Calculated properties

When MgSiAsP (C2, #5) (ordered, space group C2) is calculated with SCAN, the volume per atom is 21.9 Å³/atom.
We ran PET-OMAD-S (machine-learned potential) on double perovskite Ba2YNbO6 ((001) in-plane biaxial strain of +0.8%) and found that its volume per atom is 15.1 Å³/atom. When unstrained Ba2YNbO6 (Fm-3m) is measured, the volume is 14.99 Å³/atom (diffraction).
We ran CHGNet 0.3.0 (machine-learned potential) on HfTaO4 (P4/nmm, #129) (external pressure of 10 GPa) and found that its volume per atom is 10.3 Å³/atom.
When Au2CuSn (Fm-3m, #225) (external pressure of 4 GPa) is calculated with HSE06, the volume per atom is 17.2 Å³/atom.
When Cs2SnCl4I2 (I4/mmm, #139) is calculated with OFR2, the volume per atom is 34.4 Å³/atom.
We ran MACE-MPA-0 (machine-learned potential) on Pt7Al (Fm-3m, #225) (uniaxially strained by +1% along [111]) and found that its volume per atom is 15.4 Å³/atom.
When Sr3V2O8 (R-3m) is calculated with PBEsol, the volume per atom is 13.9 Å³/atom. As measured, it has a volume of 14.10 Å³/atom (diffraction).
When IrO3 (R-3c, #167) ((11-20) in-plane biaxial strain of -1%) is calculated with PBEsol, the volume per atom is 10.5 Å³/atom.
We ran PBEsol on Mg2SiO4 (Cmc21) and found that its volume per atom is 8.7 Å³/atom. Measurements on Mg2SiO4 (Pnma) find a volume of 10.37 Å³/atom (298 K, diffraction).
We ran r2SCAN on CaAuIn (Pnma, #62) and found that its volume per atom is 24.0 Å³/atom. When CaAuIn (Pnma) is measured, the volume is 23.72 Å³/atom (diffraction).
We ran HSEsol+SOC on TlSe-type InGaSe2 ((001) in-plane biaxial strain of +1.2%) and found that its volume per atom is 25.3 Å³/atom.
When IrPt (I4_1/amd, #141) is calculated with PBEsol, the volume per atom is 14.5 Å³/atom.
When Ge7Si2C (R3m, #160) (external pressure of 12 GPa) is calculated with r2SCAN, the volume per atom is 17.9 Å³/atom.
We ran AM05 on Sr3In2O5Te (P4/mmm, #123) and found that its volume per atom is 18.1 Å³/atom.
We ran PET-MAD-S 1.6 (machine-learned potential) on YZnGa (Imm2, #44) (remark: doubtful) and found that its volume per atom is 20.2 Å³/atom.
We ran r²SCAN+D3(BJ) on C8H6F3NO (P-1, #2) (remark: doubtful: two programs disagree under rVV10) and found that its volume per atom is 9.7 Å³/atom. Experimentally, it has a volume of 10.30 Å³/atom (150 K, diffraction).